Task: estimate the DFT (PBE) result for Bi3AuCa3Ba2 (P63/mcm, #193).
Answer: magnetic moment per atom 0.00 μ_B/atom

Task: estimate the r2SCAN+U result for HTB-ferric fluoride.
Answer: average volume per atom 14.9 Å^3/atom
In the lab, FeF3 (R-3c) shows a volume of 12.98 Å³/atom (diffraction).

Q: What does r2SCAN+U give for Ir3CoPr4O14 (R-3m, #166)?
A: The crystal density is 8.25 g/cm3, the E_hull (compound itself excluded from the hull) is 36 meV per atom and the DOS at EF is 0.34 per eV per atom.

Task: estimate the HSE06 hybrid DFT result for TlCsF3 (R-3, #148).
Answer: calculated min. direct gap 3.98 eV